Calculated properties

Cs$_{4}$InNbBr$_{12}$ [#166], uniaxial ε_[11$\bar{2}$0] = +1.6%, ε$_{⊥}$ = 0 by PBE (remark: doubtful) => effective mass of electrons 2.86 m0
hafnium oxide (HfO$_{2}$) [#62] by GLLB-SC => effective mass of electrons 0.64 m0
tausonite (strontium titanate), +2% (001) biaxial strain, out-of-plane dimension fixed by PBE => effective mass of electrons 0.61 m0 [measured: SrTiO3 (Pm-3m): electron mass = 1.8 mₑ (roughly, a density-of-states mass, at light doping, below 9 K, from the electronic specific heat, on Nb-doped single crystals)]
gallium phosphide (GaP) by PBEsol => effective mass of electrons 0.32 m0 [measured: electron mass = 0.35 m_e (zincblende)]
ordered Ga$_{0.8}$Al$_{0.2}$As [#8], -2% strain applied along the [010] axis by PW91 => effective mass of electrons 0.03 m0
cubic lead hafnate by rSCAN => effective mass of electrons 0.29 m0
Ga$_{5}$AlN$_{6}$ [#8], (001) biaxial strain, ε = -3% by PBE => effective mass of electrons 0.20 m0
Na$_{6}$AsPS$_{4}$Se$_{4}$ [#1], (001) biaxial strain, ε = +1% by PBEsol+D3(BJ) => effective mass of electrons 0.50 m0
ordered In$_{0.5}$Al$_{0.5}$Sb [#115], (110) biaxial strain, ε = +1% by revPBE => effective mass of electrons 0.04 m0
silicon (Si) [#12], +3.6% strain applied along the [100] axis by PBEsol (remark: doubtful: the gap is so narrow that the bands may be inverted) => effective mass of electrons 0.26 m0 [measured: unstrained Si (Fd-3m): electron mass = 0.26 mₑ (a conductivity mass)]
BAl2N3 [P63mc] by r²SCAN => effective mass of electrons 0.49 m0
Sc3C2F [P-3m1] by PBEsol => effective mass of electrons 0.27 m0
LaOCl [P4/nmm] by revPBE => effective mass of electrons 0.81 m0
Sr$_{3}$Hf$_{2}$TiO$_{9}$ [#123] by r²SCAN => effective mass of electrons 0.74 m0
LiInO2 [I41/amd], at 20 GPa by PBEsol => effective mass of electrons 0.35 m0
yttrium niobate (YNbO$_{4}$) [#115], under 15 GPa pressure by r²SCAN (remark: doubtful) => effective mass of electrons 0.66 m0